DFT results

- InTe (space group Fm-3m), -2.4% uniaxial strain along [111]: DFT (PBEsol) electronic density of states near the Fermi level (within about 0.2 eV) 0.449 states/eV per atom, avg. Fermi velocity vF 10.31 10⁵ m/s, total energy per atom referenced to zero strain 2.191 meV/atom, uniaxial tensile stress (negative in compression) -0.908 GPa
- YAuGa (space group C2/m, No. 12): PBEsol+SOC electronic density of states near the Fermi level (within about 0.2 eV) 0.420 states/eV per atom
- GeSiC (space group I-4m2), +1.5% biaxial strain in the (001) plane: GFN1-xTB (tight binding) total energy per atom referenced to zero strain 4.485 meV/atom, direction-averaged in-plane stress σip (positive for tension) 3.269 GPa
- L11 AgSbTe2: SevenNet-l3i5 (machine-learned potential) bulk modulus K 48 GPa; vs measured: AgSbTe2 (rocksalt (B1), disordered Ag/Sb, Fm-3m): bulk modulus = 45 GPa (powder, 300 K, high-pressure X-ray diffraction)